Task: estimate the PBE+D3(BJ) result for cubic Lu2CdS4 in Fd-3m, no. 227.
Answer: electron effective mass 0.22 electron masses

Q: What does PBEsol give for orthorhombic AgCuMn2P2 in Pmm2, no. 25?
A: The density of states within about 0.2 eV of the Fermi level is 0.308 states/eV per atom and the largest spin moment on one atom is 2.865 μB.

Q: What does PBEsol give for a sheet of HfSe2 (on the lattice of TiSe2)?
A: The density of states within about 0.2 eV of the Fermi level is 0.267 states/eV per atom.

Q: What does PET-MAD-S 1.6 (machine-learned potential) give for Zn2As3I in C2/c?
A: The formation energy is -0.32 eV per atom.

Task: estimate the PBEsol result for orthorhombic TaCrCN in Pmm2, no. 25.
Answer: density of states within about 0.2 eV of the Fermi level 0.198 states/eV per atom and mean Fermi velocity 3.166 10⁵ m/s

Q: What does r2SCAN+rVV10 give for GeSb2S4 in R-3m?
A: The theoretical band gap is 0.00 eV.

Task: estimate the PBE0@PBE result for a sheet of WSTe.
Answer: theoretical smallest direct gap 2.664 eV

In the lab, unstrained NaFeO2 (β, Pna21) shows an ordered moment of 4.2 μB (for Fe, 290 K).
Q: What does PBE give for NaFeO2 in C2/m (+1.5% biaxial strain in the (001) plane)?
A: The largest spin moment on one atom is 3.813 μB, the energy relative to the unstrained cell is 3.880 meV/atom and the mean in-plane stress, positive in tension is 4.012 GPa.

Task: estimate the PBEsol result for B2 MgLa.
Answer: bulk modulus 37 GPa

Task: estimate the r²SCAN result for rhombohedral PtAl3 in R-3m, no. 166 (on the lattice of NiAl3).
Answer: mean distance to the nearest neighbour 2.589 Å and mean distance from the Pt site to its 6 nearest neighbours 2.559 Å

Q: What does PET-MAD-S 1.6 (machine-learned potential) give for orthorhombic Ge3HfO8 in Immm, no. 71?
A: The volume is 10.2 Å³ per atom.

Task: estimate the LDA result for rhombohedral PbHgSTe in R3m, no. 160.
Answer: theoretical band gap 0.28 eV

In the lab, unstrained NaNbO3 (perovskite, Pbcm) shows a band gap of 3.3 eV.
Q: What does HSE06@PBE give for NaNbO3 in R3c (+1.5% uniaxial strain along [0001], other dimensions held)?
A: The theoretical band gap is 4.76 eV.

As measured, unstrained GeO2 (rutile, P42/mnm) has a band gap of 4.6 eV (single crystal, spectroscopic ellipsometry).
Q: What does PBEsol give for rutile GeO2 in P42/mnm (+1% biaxial strain in the (001) plane, other dimensions held)?
A: The theoretical smallest direct gap is 1.365 eV.

Q: What does r²SCAN give for AuGa8Sb in C222?
A: The density is 7.391 g/cm³, the mean distance to the nearest neighbour is 2.629 Å, the lattice constant a is 6.124 Å, the lattice constant b is 11.00 Å, the lattice constant c is 5.847 Å and the mean distance from the Ga site to its 6 nearest neighbours is 2.766 Å.

Q: What does PET-OMat-S (machine-learned potential) give for hexagonal W3AlC2 in P6_3/mmc, no. 194?
A: The elastic constant C44 is 121.5 GPa, the Poisson's ratio (Hill average) is 0.308, the longitudinal speed of sound in a polycrystal is 5.249 km/s, the transverse speed of sound in a polycrystal is 2.765 km/s and the elastic Debye temperature is 396.4 K.

Q: What does r²SCAN give for orthorhombic TiVO4 in Cmmm, no. 65?
A: The theoretical band gap is 0.00 eV.

Q: What does PBEsol give for tetragonal KAgMnS2 in I-4m2, no. 119 (remark: not the ground state)?
A: The volume is 21.8 Å³ per atom.

Experiment gives GaN (adamantine) at ambient pressure a band gap of 3.4 eV (300 K).
Q: What does rVV10 give for GaN in P63/mmc (at 4.5 GPa)?
A: The theoretical band gap is 1.09 eV.

Q: What does MEAM (force field) give for PdCo in P-3m1 (-2% biaxial strain in the (0001) plane) (remark: not the ground state)?
A: The volume is 12.7 Å³ per atom.

Q: What does PBE give for tetragonal SrCu2O2 in I4_1/amd, no. 141 (+1.6% biaxial strain in the (001) plane)?
A: The energy relative to the unstrained cell is 1.677 meV/atom and the mean in-plane stress, positive in tension is 1.226 GPa.

Experiment gives SiO2 (amorphous) a formation enthalpy of -903.49 kJ/mol, or -3.1213 eV/atom (298.15 K).
Task: estimate the r2SCAN+rVV10 result for hexagonal SiO2 in P6_222, no. 180.
Answer: formation energy -3.04 eV per atom

Q: What does r²SCAN give for tetragonal La2FeScO6 in P4/mmm, no. 123 (on the lattice of La2FeAlO6)?
A: The density of states within about 0.2 eV of the Fermi level is 0.257 states/eV per atom, the spin polarisation near the Fermi level is -76.57 % and the largest spin moment on one atom is 1.917 μB.

Task: estimate the revPBE+D3(BJ) result for trigonal SnSi5C6 in P3m1, no. 156 (remark: doubtful: it includes the strain energy of another functional's geometry).
Answer: formation energy -0.01 eV per atom

Q: What does LAK give for monoclinic RuRh in C2, no. 5 (at 8 GPa)?
A: The density of states within about 0.2 eV of the Fermi level is 0.889 states/eV per atom.

Task: estimate the PBEsol result for a sheet of Hf2ZrTi2S10 (+0.5% uniaxial strain in its plane, at right angles to a shortest lattice vector).
Answer: electron affinity 5.55 eV

Measurements on LuPd3 (Pm-3m) find a = 4.029 Å (diffraction).
Task: estimate the PBEsol result for L12 LuPd3.
Answer: lattice constant a 4.006 Å, density 12.77 g/cm³ and mean distance to the nearest neighbour 2.833 Å

Q: What does PET-OMat-S (machine-learned potential) give for Fe4CoPd in Pm?
A: The shear modulus (Hill average) is 42.97 GPa and the Young's modulus (Hill average) is 118.9 GPa.

Task: estimate the r²SCAN result for orthorhombic ZnSnN2 in Pca2_1, no. 29.
Answer: volume 13.7 Å³ per atom

Q: What does SevenNet-l3i5 (machine-learned potential) give for orthorhombic Sr2ZrTiO6 in Pmm2, no. 25?
A: The volume is 13.6 Å³ per atom.

Q: What does PBE give for trigonal Mg2ZnO3 in P-3m1, no. 164 (+2.4% biaxial strain in the (0001) plane, other dimensions held)?
A: The hole mass (harmonic mean over directions) is 1.124 m_e, the energy relative to the unstrained cell is 13.40 meV/atom and the mean in-plane stress, positive in tension is 8.591 GPa.

Q: What does rev-vdW-DF2 give for monoclinic Ge4Bi3SbTe10 in Pm, no. 6 (remark: doubtful: the gap is so narrow that the bands may be crossed or inverted)?
A: The theoretical band gap is 0.04 eV.